Ga3AlSb4 [Cm] | r2SCAN | average Sb-site bond length (4 nearest neighbors): 2.662 Å
C3H3N3S3 [#2], at 1 GPa | rVV10 | volume per atom: 13 Å³/atom; vs experimental value: C3H3N3S3 (P-1) at ambient pressure: volume = 13.54 Å³/atom (173 K, diffraction)
ordered Ba0.5Sr0.25Ca0.25S [#2] | r2SCAN | ΔE_f: -2.4 eV atom⁻¹
Sc4Co2Sn5 [#12] | HSE06 (remark: doubtful: it includes the strain energy of another functional's geometry) | ΔE_f: -0.4 eV atom⁻¹